TaClF8 (Pcca): calculated and measured properties

Volume. Calculations give 14.41 Å³/atom with r2SCAN+rVV10. Experiment gives 15.48 Å³/atom (diffraction).